{"compound": "tetragonal RbNbSBr₄", "space_group": "P4/n", "system": "(0 0 1)-oriented surface", "method": "DFT (r2SCAN)", "E_surf [J m-2]": 0.08}
{"compound": "B2 YRh", "observed": "volume 19.77 Å³/atom (diffraction)", "method": "DFT (LDA)", "cell volume per atom [A^3/atom]": 18.8}
{"compound": "Sb4Se3S3", "space_group": "P21/m", "system": "(10-2) surface", "method": "r2SCAN+rVV10", "E_surf [J m-2]": 0.29}
{"compound": "trigonal InSiS₃", "space_group": "P-31m", "method": "hybrid DFT (HSE06)", "magnetic moment per atom [Bohr magnetons per atom]": 0.00}